First-principles data

At the r2SCAN level, delta-TiH2 in Fm-3m (+1% uniaxial strain along [110]) shows a volume of 7.1 Å³/atom. Experimentally, unstrained TiH2 (Fm-3m) has a volume of 7.42 Å³/atom (diffraction).
According to PET-OMat-S (machine-learned potential), Ir4Ru5 in I4/mmm, No. 139 (remark: without LO-TO splitting) has a top optical phonon of 217 cm-1.